Computed values

Task: estimate the r²SCAN+rVV10 result for Ca3PtSb2 [Pnma].
Answer: heat of formation -1.15 eV atom⁻¹

Q: What does r²SCAN+rVV10 give for the (10-1) surface of Ga3SbTe3 [Cm]?
A: The γ_surf is 0.53 J m-2.

Q: What does r²SCAN+rVV10, for its lowest face give for Nb2SrK2O7 [I4/mmm]?
A: The surface formation energy per unit area is 0.34 J m-2 and the ionization potential of the surface is 4.21 eV.

Q: What does r²SCAN+rVV10 give for the (101) facet of Pt4Ba3Sb4 [Immm]?
A: The γ_surf is 0.60 J m-2.

Q: What does r²SCAN+rVV10 give for MoMgB4 [P6/mmm]?
A: The modulus of elasticity in shear is 193 GPa and the modulus of elasticity is 447 GPa.

Task: estimate the r2SCAN result for Ce3Ni2Ge7 [Cmmm].
Answer: heat of formation -0.68 eV atom⁻¹

Task: estimate the a fit to the RPA's screening (on r²SCAN's bands) result for ZnCdMg2S4 [Pmn21].
Answer: reciprocal screening length 1.23 Å⁻¹

Task: estimate the r²SCAN+rVV10 result for Tb5SiSe5 [C2/m].
Answer: crystallographic density D_x 7.02 g/cm^3, formation energy with respect to competing phases -13 meV/atom and total density of states (TDOS) at E_F 0.19 per eV per atom

Q: What does r²SCAN+rVV10 give for BiCsTe2 [R-3m]?
A: The calculated bandgap energy is 1.37 eV.

Q: What does r2SCAN give for the (131) facet of CuSm2RbSe4 [Cmcm]?
A: The γ_surf is 0.50 J m-2.

Q: What does r2SCAN give for Sr3Si2O7 [I4/mmm] (no spin)?
A: The average volume per atom is 11.1 Å³ per atom.

Task: estimate the r2SCAN result for Y2Pd4P3 [I-4m2].
Answer: modulus of elasticity in shear 35 GPa and modulus of elasticity 97 GPa

Task: estimate the r²SCAN+rVV10 result for AlPt2Mg4Si [P-6m2].
Answer: net magnetic moment μ 0.00 Bohr magnetons per atom

Measurements on Co13Nd3B2 (P6/mmm) find a volume of 13.35 Å³/atom (diffraction).
Q: What does r2SCAN give for Co13Nd3B2 [P6/mmm]?
A: The average volume per atom is 13.3 Å³ per atom.

Q: What does G0W0@r²SCAN (with r²SCAN's spin-orbit coupling added) give for RuBiTe [P21/c]?
A: The minimum vertical band gap from one-shot GW with spin-orbit coupling is 0.84 eV and the calculated direct QP gap minus fundamental QP gap (G_0W_0, SOC included) is 0.30 eV.

Q: What does r2SCAN give for the (110) facet of Ru2ZrHf [Fm-3m] (remark: on (110), next to Hf, Ru and Zr)?
A: The r²SCAN co-adsorption energy of adjacent H2O fragments is -3.34 eV.